1. Nb2SiTe4 in P21/c: HSE06 hybrid DFT calculated E_g 0.35 eV; vs measured: band gap 0.3 eV (monoclinic layered, single crystal, 77 K, ARPES)
2. BaSr₂V₂O₈ in #166: r2SCAN meta-GGA magnetic moment 0.00 μB/atom
3. Zn₃(BO₃)₂ (zinc orthoborate) in #2: HSE06 hybrid DFT ΔE_f -2.02 eV per atom
4. PtTe in #166: rev-vdW-DF2 volume 23.1 Å3/atom; vs measured: volume 22.65 Å³/atom (diffraction)
5. Mn2Al3Si in C2: r2SCAN meta-GGA mean energy for a set of vacant lattice sites 1.38 eV
6. SrCaNF in Pmmn: HSE06 hybrid DFT ΔE_f -1.97 eV per atom
7. Ba₃Si₆O₉N₄ in #143, (10-11) surface: r2SCAN meta-GGA surface energy γ 1.24 J m-2
8. LaHf₂N₃ in #71: DFT (PBEsol) bulk elastic modulus 194 GPa
9. Ag₁₂PbMg₅Ge₆Se₂₄ in #1: HSEsol calculated E_g 1.38 eV
10. 1T-titanium ditelluride: r2SCAN+D4 calculated E_g 0.00 eV; vs measured: band gap 0 eV (metallic, no gap)
11. Hf₁₀Pt₃B₁₇ in #164: r2SCAN meta-GGA volume 11.1 Å3/atom
12. BaPtSi in P213, (210) surface: DFT (PBEsol) surface energy γ 1.04 J m-2
13. IrPt₃Sb₄ in #164: r2SCAN meta-GGA volume 20.5 Å3/atom
14. BeGeAs2 in I-42d: G0W0 from r2SCAN, before the exciton calculated fundamental gap from G0W0 without electron–hole interaction 1.52 eV
15. CsSc₃Ru₂Sn in #139: DFT (PBEsol) G-modulus 21 GPa, Young's modulus of elasticity 51 GPa
16. η-carbide-type Ti₄Ir₂O: r2SCAN meta-GGA (remark: the magnetic order is undecided) maximum on-site magnetic moment 0.11 Bohr magnetons, spontaneous magnetization 0.08 T, absolute DOS spin polarization at E_F 26 %, energy change from FM to the most stable non-FM ordering 2 meV per magnetic atom
17. low-temperature lawsonite CaAl₂Si₂O₇(OH)₂·H₂O in #33: r2SCAN meta-GGA D_calc 3.11 g cm⁻³, energy relative to competing phases -3 meV/atom, cohesion energy 5.53 eV per atom; vs measured: CaAl2Si2O7(OH)2(H2O) (lawsonite, Cmcm): density 3.09 g/cm³ (given as specific gravity)
18. AcSCl in #216, (211) surface: r2SCAN+rVV10 surface energy γ 0.74 J m-2
19. V₁₉Te₁₆ in #6: r2SCAN+rVV10 ΔE_f -0.54 eV per atom
20. ordered CdTe₀.₇₅Se₀.₂₅ in #121, (001) surface: r2SCAN meta-GGA surface energy γ 0.37 J m-2
21. Sc₄Ti₉C₁₁ in #12: r2SCAN meta-GGA volume 11.8 Å3/atom
22. GaAs in P42/mnm, interstitial H: r2SCAN meta-GGA binding energy of a single interstitial H atom -1.58 eV, ΔV_rel(H_i) 1.8 Å³, change in total cell magnetisation on addition of one hydrogen atom 0.00 Bohr magnetons
23. ScPt₇ in #225: DFT (PBEsol) magnetic moment 0.00 μB/atom
24. Ac2O2(CN2) in Cmce: r2SCAN meta-GGA magnetic moment 0.00 μB/atom
25. Mn₂FePt₅ in #123: r2SCAN meta-GGA magnetic moment 0.61 μB/atom
26. LaNiSn in #62: r2SCAN meta-GGA ΔE_f -0.65 eV per atom
27. AlRh2S4 in C2/m, (22-1) surface: r2SCAN+rVV10 vacuum work function 5.49 eV
28. Ni₇Si in #225, (111) surface: DFT (PBEsol) surface energy γ 2.20 J m-2
29. Ta₂FeOsAl₂ in #63: r2SCAN meta-GGA ΔE_f -0.39 eV per atom
30. YScO2(O2) in P21/m: r2SCAN meta-GGA magnetic moment 0.00 μB/atom
31. Zr3Au4Sn4 in I-42m: r2SCAN meta-GGA volume 24.3 Å3/atom
32. KNaBa7Al12O24Te in R3m: DD-r2SCANH with spin-orbit coupling calculated E_g 1.78 eV